DFT results

* HfTiSn<sub>3</sub>S<sub>5</sub>Se<sub>5</sub> (#156): PBE+D3(BJ) a-axis lattice constant 3.683 angstrom, unit-cell parameter c 29.37 angstrom, theoretical density 5.476 g/cm^3, average nearest-neighbor distance 2.600 angstrom, minimum first-shell coordination distance d<sub>min</sub> of Se 2.675 angstrom, maximum distance from Se to its first-shell neighbors 2.689 angstrom
* CoNi<sub>6</sub>Cu (#123), uniaxial strain ∥ [001]: +0.8%: PBEsol a-axis lattice constant 3.464 angstrom, unit-cell parameter c 7.003 angstrom, theoretical density 9.379 g/cm^3, average nearest-neighbor distance 2.444 angstrom, minimum first-shell coordination distance d<sub>min</sub> of Cu 2.449 angstrom, maximum distance from Cu to its first-shell neighbors 2.484 angstrom
* CrB-type vanadium monoboride (#63): PBE a-axis lattice constant 3.046 angstrom, b-axis lattice constant 8.036 angstrom, unit-cell parameter c 2.966 angstrom, theoretical density 5.649 g/cm^3, average nearest-neighbor distance 2.011 angstrom, minimum first-shell coordination distance d<sub>min</sub> of V 2.233 angstrom; vs experiment: a = 3.06, b = 8.048, c = 2.972 Å (on the paper's own axes), density = 5.6 g/cm³ (orthorhombic, theoretical density)
* NbV (#65), under biaxial strain of -2.4% in the (010) plane: PBE a-axis lattice constant 3.132 angstrom, b-axis lattice constant 4.767 angstrom, unit-cell parameter c 4.170 angstrom, theoretical density 7.673 g/cm^3, average nearest-neighbor distance 2.608 angstrom, minimum first-shell coordination distance d<sub>min</sub> of Nb 2.608 angstrom
* PbSnSbBi (#160): PBE a-axis lattice constant 4.911 angstrom, unit-cell parameter c 19.95 angstrom, theoretical density 7.850 g/cm^3, average nearest-neighbor distance 3.216 angstrom
* HfV2SnO8 (I-42m): PBE+U a-axis lattice constant 4.933 angstrom, unit-cell parameter c 10.51 angstrom
* BaCoF<sub>4</sub> (#36): r2SCAN a-axis lattice constant 4.187 angstrom, b-axis lattice constant 14.44 angstrom, unit-cell parameter c 5.888 angstrom, theoretical density 5.082 g/cm^3, average nearest-neighbor distance 2.116 angstrom, minimum first-shell coordination distance d<sub>min</sub> of Ba 2.630 angstrom; vs experiment: a = 4.217, b = 14.657, c = 5.866 Å (296 K, diffraction, on the paper's own axes), density = 4.98 g/cm³ (single crystal)
* Cu<sub>2</sub>InGaSe<sub>4</sub> (#82), under biaxial strain of +1% in the (001) plane: PBE a-axis lattice constant 5.831 angstrom, unit-cell parameter c 11.43 angstrom, theoretical density 5.364 g/cm^3, average nearest-neighbor distance 2.477 angstrom, minimum first-shell coordination distance d<sub>min</sub> of In 2.646 angstrom, maximum distance from In to its first-shell neighbors 2.646 angstrom
* SnSi<sub>4</sub>C<sub>2</sub>Ge<sub>3</sub> (#8), uniaxial strain ∥ [001]: -1%: PBE a-axis lattice constant 12.37 angstrom, b-axis lattice constant 3.592 angstrom, unit-cell parameter c 8.883 angstrom, theoretical density 4.537 g/cm^3, average nearest-neighbor distance 2.098 angstrom, minimum first-shell coordination distance d<sub>min</sub> of Sn 2.247 angstrom
* Mg<sub>2</sub>Zn<sub>3</sub>O<sub>5</sub> (#44), under biaxial strain of +1.5% in the (010) plane: r2SCAN a-axis lattice constant 3.277 angstrom, b-axis lattice constant 15.88 angstrom, unit-cell parameter c 4.626 angstrom, theoretical density 4.480 g/cm^3, average nearest-neighbor distance 1.979 angstrom, minimum first-shell coordination distance d<sub>min</sub> of Mg 1.974 angstrom
* LuFe6Ge3Si3 (P-6m2), no spin: PBEsol a-axis lattice constant 4.964 angstrom, unit-cell parameter c 7.647 angstrom, theoretical density 8.266 g/cm^3, average nearest-neighbor distance 2.393 angstrom
* Cd<sub>4</sub>HgS<sub>5</sub> (#44), under biaxial strain of +3% in the (001) plane: PBEsol a-axis lattice constant 4.253 angstrom, b-axis lattice constant 21.24 angstrom, unit-cell parameter c 5.560 angstrom, theoretical density 5.358 g/cm^3, average nearest-neighbor distance 2.537 angstrom, minimum first-shell coordination distance d<sub>min</sub> of S 2.534 angstrom; vs experiment: unstrained Cd4HgS5 (phase not stated): density = 5.492 g/cm³ (orthorhombic, calculated from X-ray cell)